Crystal & Space group & Theory & Emission energy E$_{em}$ of Mn²⁺ [eV] \\
\hline
Cd$_2$(PO$_4$)(OH) & P$\bar{1}$ & a hybrid's calculation of manganese's light (HSE06 ΔSCF on r2SCAN+U's structure, scaled to measurement) & 1.84 \\
BiCd$_2$O$_2$(PO$_4$) & Pnma & a hybrid's calculation of manganese's light (HSE06 ΔSCF on r2SCAN+U's structure, scaled to measurement) & 1.73 \\
ZnGa$_2$O$_4$ spinel & - & a hybrid's calculation of manganese's light (HSE06 ΔSCF on r2SCAN+U's structure, scaled to measurement) & 2.42 \\
BaZnBr$_4$ & I4$_1$/a & a hybrid's calculation of manganese's light (HSE06 ΔSCF on r2SCAN+U's structure, scaled to measurement) & 2.27 \\